Compound  Space group  System  Functional  Remark  Result  expt.
HfPtSi2  Pmmm  -  GGA-PBEsol  -  density 11.75 g/cm³; mean distance to the nearest neighbour 2.699 Å; lattice constant a 3.624 Å; lattice constant b 4.000 Å; lattice constant c 4.189 Å; mean distance from the Hf site to its 12 nearest neighbours 2.788 Å  -
HgZnS2  P3m1  +4.5% shear strain between [1-100] and [11-20]  GGA-PBEsol  -  mean distance to the nearest neighbour 2.392 Å; shortest distance from S to its first shell of neighbours 2.304 Å; longest distance from S to its first shell of neighbours 2.527 Å  -
Y2HfTiO7  No. 8  -3% biaxial strain in the (010) plane, other dimensions held  GGA-PBEsol  -  hole mass (harmonic mean over directions) 1.456 m_e  -
LaSO  No. 64  -1.5% uniaxial strain along [100]  GGA-PBEsol  -  volume 18.7 Å³/atom  unstrained LaSO (Cmce): volume 19.43 Å³/atom (diffraction)
Fe2Co4ZnSi  No. 166  -  WC  -  magnetic moment 1.25 μB/atom  -
ordered Ta0.5Nb0.5C  No. 164  -  GGA-PBE  -  volume 11.8 Å³/atom  -
IrCu  No. 187  -0.75% uniaxial strain along [1-100]  GGA-PBE  -  calculated band gap 0.00 eV  -
CsSnI2Br perovskite  No. 123  -  GGA-PBEsol  doubtful: the gap is so narrow that the bands may be inverted  hole mass (harmonic mean over directions) 0.029 m_e  -
Mn3Fe5  No. 35  at 6 GPa  GGA-PBEsol  -  longest distance from Fe to its first shell of neighbours 2.411 Å; change in volume -2.421 %  -
MnPS3  C2/m  -  rSCAN  -  magnetic moment 0.00 μB/atom  -
K3MnTi7O17  No. 8  -  r²SCAN  -  magnetic moment 0.14 μB/atom  -
SnSeS  No. 1  +1% biaxial strain in the (001) plane  GW (G0W0 from PBE)  -  calculated band gap 1.12 eV  SnSeS (alloy, P-3m1): band gap 1.59 eV (nanostructure, diffuse reflectance)
Zr4Cu4HgGe  No. 65  -  GGA-PBE  doubtful: it includes the strain energy of another functional's geometry  formation energy -0.28 eV/atom  -
HfPtSe3Te  -  freestanding sheet, +1.6% biaxial strain in its plane  DFT-LDA  doubtful  electron affinity 4.72 eV  -
Mo  Im-3m  -  r²SCAN  -  volume 15.7 Å³/atom  volume 15.59 Å³/atom (diffraction)
GdFeO3-type CsEuBr3  -  -  PBE+U  -  volume 42.1 Å³/atom  volume 40.32 Å³/atom (299 K, diffraction)